First-principles data

According to rigid-ion Morse (force field), rhombohedral TiSi₃O₈ (R3̄m) (R-3m order with 38% unlike pairs) has a volume of 18 Å³/atom. At the MACE-MPA-0 (machine-learned potential) level, trigonal ScAlN₂ (P3̄m1) shows a volume of 10 Å³/atom. At the GGA-PBE level, rock-salt TlCl (Fm-3m) shows a volume of 35 Å³/atom. In the lab, TlCl (Pm-3m) shows a volume of 29.68 Å³/atom (diffraction). At the GGA-PBEsol level, delta-AuSn (P63/mmc) shows a volume of 23 Å³/atom. Experiment gives it a volume of 22.35 Å³/atom (diffraction). At the r²SCAN level, orthorhombic Fe₄Co₃Pt (Cmmm) shows a volume of 12 Å³/atom. At the GGA-PBEsol level, NaTiNBr (R3m) (+2% biaxial strain in the (11-20) plane) shows a volume of 16 Å³/atom. According to DFT-LDA, B2 RuSc has a volume of 16 Å³/atom. In the lab, RuSc (Pm-3m) shows a volume of 16.43 Å³/atom (diffraction). At the PBEsol+D3 level, orthorhombic SrBiO₂I (Cmcm) (-0.5% uniaxial strain along [100]) shows a volume of 22 Å³/atom. As measured, unstrained SrBiO2I (Cmcm) has a volume of 22.80 Å³/atom (diffraction). At the GGA-PBE level, TaNbP2 (C2/m) shows a volume of 17 Å³/atom. At the GGA-PBEsol level, orthorhombic Y₂PF₃ (Cmmm) (at 4 GPa) shows a volume of 22 Å³/atom. At the GGA-PBEsol level, cubic K₂MoCl₆ (Fm3̄m) (+1.5% biaxial strain in the (111) plane) shows a volume of 26 Å³/atom. Measurements on unstrained K2MoCl6 (Fm-3m) find a volume of 26.55 Å³/atom (diffraction). At the DFT-LDA level, tetragonal HfSiO₄ (I4̄m2) (+0.75% biaxial strain in the (001) plane) shows a volume of 11 Å³/atom. As measured, unstrained HfSiO4 (I41/amd) has a volume of 10.73 Å³/atom (diffraction). At the PBE+D3 level, NaAlH4 (I41/a) (-1.5% biaxial strain in the (001) plane) shows a volume of 11 Å³/atom. Experiment gives unstrained NaAlH4 (I41/a) a volume of 11.92 Å³/atom (diffraction). At the MACE-MPA-0 (machine-learned potential) level, rhombohedral LaYTi₂O₆ (R32) (at 8 GPa) shows a volume of 12 Å³/atom. According to GFN1-xTB (tight binding), 1T-NbSe₂ (P3̄m1) (-3% biaxial strain in the (0001) plane) has a volume of 17 Å³/atom. In the lab, unstrained NbSe2 (P-6m2) shows a volume of 21.56 Å³/atom (diffraction). At the GGA-PBE level, tetragonal K₂BrCl (P4/mmm) shows a volume of 31 Å³/atom. According to r²SCAN, orthorhombic Co₃NiSi₈ (Cmmm) has a volume of 13 Å³/atom. At the SevenNet-0 (machine-learned potential) level, CsCl-type MgPd (Pm3̄m) shows a volume of 16 Å³/atom. In experiments on it, the volume is 15.78 Å³/atom (diffraction). At the GGA-PBEsol level, orthorhombic ZrSnGe₂O₈ (Cmmm) shows a volume of 11 Å³/atom. According to GGA-PBE, tetragonal SbO₂ (I4₁/amd) has a volume of 17 Å³/atom. When SbO2 (Pna21) is measured, the volume is 12.90 Å³/atom (diffraction). According to MACE-MPA-0 (machine-learned potential), orthorhombic RuCo₂PtSi₈ (Pmmm) has a volume of 14 Å³/atom. According to r2SCAN+rVV10, orthorhombic BrF₃ (Cmc2₁) (remark: doubtful: it relaxed to a cell whose proportions differ from the given one's by over 8%) has a volume of 15 Å³/atom. In experiments on it, the volume is 16.07 Å³/atom (diffraction). At the GGA-PBE level, orthorhombic Ba₂ScTaO₆ (Pmm2) (+1.5% uniaxial strain along [100]) shows a volume of 15 Å³/atom. According to GGA-PBEsol, monoclinic Sn₂C₃Si₃ (Cm) (+1.5% uniaxial strain along [001]) has a volume of 15 Å³/atom.